First-principles data

LiAg₃In₄Te₈ in P4̄, no. 81 / r²SCAN / net magnetic moment μ: 0.0 μB/atom
SnSe in R3m, no. 160 / HSE / calculated minimum direct band gap: 0.19 eV; vs lab value: SnSe (orthorhombic (GeS-type, Pnma)): smallest direct gap 1.07 eV (single crystal, 20 K, photoreflectance)
LiBiS₂(001) surface in Pnma, no. 62 / r²SCAN / ionisation energy: 5.7 eV
Cs₂KAg in P2₁/m, no. 11 / r²SCAN / net magnetic moment μ: 0.0 μB/atom
Cd₄AsP₃ in P2₁, no. 4 / HSE / calculated band gap: 1.0 eV
CoNi₂Ga₇ in I4/mmm, no. 139 / r²SCAN / volume: 15 Å^3/atom
Rh₂WO₆ in P4₂/mnm, no. 136 / r2SCAN+U, of the electrons alone, at long wavelengths / n_max − n_min: 0.196 / real part of the refractive index: 3.234
CdMn₇In₁₆O₃₂ in P4̄3m, no. 215, temperature: 300, grain: 50, mass of: Cd, mass: 54.9 / Boltzmann equation in r2SCAN+U, with Cd's mass set to 54.9 (remark: without scattering by spins) / Tr(κ_ph)/3 at T = 300 K from the phonon Boltzmann equation at the r2SCAN+U level, with one atomic species assigned a different mass: 18.97 W/m·K / κ_L along the highest-κ_L direction with one element's mass modified (BTE, r²SCAN+U, 300 K): 18.97 W/m·K / r2SCAN+U BTE phonon thermal conductivity κ_ph in the direction of poorest heat conduction at 300 K, with one element's atomic mass changed: 18.97 W/m·K / lattice thermal conductivity anisotropy ratio κ_max/κ_min at 300 K (BTE, r2SCAN+U, one element's mass changed): 1.00 / isotopically pure κ_lat at 300 K (orientational average, phonon BTE, r²SCAN+U, mass substitution on one element): 18.99 W/m·K / κ_L along a at 300 K (r2SCAN+U BTE, one element's mass changed): 18.97 W/m·K